Benchmark for bismutocolumbite (BiNbO4)

### Band gap
| source | value | notes |
|---|---|---|
| measured | 3.08 eV | powder, diffuse reflectance |
| HSE06@PBE | 4.45 eV | calculated |
| r²SCAN | 3.47 eV | calculated |
| RPBE | 3.09 eV | calculated |
| GGA-PBE | 3.05 eV | calculated |
| WC | 2.84 eV | calculated |
| HSE | 4.35 eV | calculated |
| GGA-PBEsol | 2.97 eV | calculated |
| DFT-LDA | 2.95 eV | calculated |
| r2SCAN+D4 | 3.47 eV | calculated |
| mBJ | 3.78 eV | calculated |
| revTPSS | 3.17 eV | calculated |
| r2SCAN+rVV10 | 3.43 eV | calculated |
| G0W0 with spin-orbit coupling | 4.32 eV | calculated |
| PBE0 | 5.15 eV | calculated |

### Highest zone-center phonon (calculated without LO-TO splitting)
| source | value | notes |
|---|---|---|
| measured | 894 cm⁻¹ | powder, Raman scattering at room temperature |
| HSE | 907 cm⁻¹ | calculated |
| r2SCANh | 902 cm⁻¹ | calculated |
| r²SCAN | 882 cm⁻¹ | calculated |

### Static dielectric constant
| source | value | notes |
|---|---|---|
| measured | 41 | ceramic, sintered at 920 C with ZnO-B2O3 aid, microwave frequency |
| measured | 41.5 | ceramic, microwave, with 0.4 wt% B2O3 sintering aid, sintered 960 C |
| measured | 42.7 | ceramic, microwave, with 0.8 wt% V2O5 sintering aid, sintered 960 C |
| revPBE | 44.9 | calculated |
| r²SCAN | 66.3 | calculated |
| GGA-PBE | 51.7 | calculated |
| HSE | 49.2 | calculated |
| BLYP | 42.2 | calculated |
| PBE0 | 49.2 | calculated |
| B3LYP | 40.7 | calculated |
| RPBE | 42.3 | calculated |

### Volume
| source | value | notes |
|---|---|---|
| measured | 13.83 Å³/atom | diffraction |
| BLYP | 15.15 Å³/atom | calculated |
| PBE0 | 13.97 Å³/atom | calculated |
| r2SCANh | 13.89 Å³/atom | calculated |
| GGA-PBEsol | 13.81 Å³/atom | calculated |
| HSE | 13.98 Å³/atom | calculated |
| DFT-LDA | 13.37 Å³/atom | calculated |
| r2SCAN+rVV10 | 13.76 Å³/atom | calculated |
| revPBE+D3 | 13.96 Å³/atom | calculated |
| GGA-PBE | 14.5 Å³/atom | calculated |
| r2SCAN+D3 | 13.79 Å³/atom | calculated |
| r²SCAN | 14 Å³/atom | calculated |
| r2SCAN+D4 | 13.84 Å³/atom | calculated |
| revPBE | 14.97 Å³/atom | calculated |
| PBE+D3 | 14.01 Å³/atom | calculated |